{"compound": "AgCd2GaS4", "space_group": "No. 121", "method": "DFT-LDA", "volume per atom [Å3/atom]": 22.4, "experiment": "AgCd2GaS4 (Pmn21): volume 23.30 Å³/atom (293 K, diffraction)"}
{"compound": "YNi2Ga", "space_group": "No. 166", "method": "hybrid DFT (HSE06)", "remark": "without LO-TO splitting", "maximum zone-center phonon frequency (no LO-TO splitting) [1/cm]": 248}